First-principles data

When Cs2Sc15In14Te31 (R3) is calculated with r2SCAN+rVV10, the volume is 31 Å³ per atom.
We ran GW (G₀W₀@r2SCAN) on Zn8Ge6IrNbO24 (P-1) (start: r²SCAN) and found that its calculated band gap is 2.2 eV.
We ran HSE06 on silicon disulfide (SiS2) (Pn-3m) and found that its calculated band gap is 4.0 eV.
When Rb4Nb4Mo3O14 (P-6) is calculated with r²SCAN, the calculated band gap is 1.4 eV.
We ran r²SCAN on Ba2CaO2I2 (I4/mmm) and found that its energy of formation is -2.6 eV per atom.
Measurements on ZnSb2O6 (P42/mnm) find an optical gap of 3.38 eV (the weak onset of a forbidden direct transition, at an unstated temperature, from a Tauc plot, on a single crystal), a band gap of 3.38 eV (tri-rutile, single crystal, optical absorption) and a density of 6.64 g/cm³ (ordonezite). When trirutile zinc antimonate is calculated with HSE06, the calculated least direct gap is 2.85 eV, the calculated band gap with spin-orbit coupling is 2.86 eV, the density is 6.62 g/cm³ and the energy above competing phases is -117 meV/atom.
When AcSCl(111) (F-43m) is calculated with r2SCAN+rVV10 (remark: may be polar), the surface energy is 0.7 J/m².
We ran r²SCAN on Lu3ZnPO3F2 (R-3m) and found that its shear modulus is 68 GPa and its Young's modulus is 175 GPa.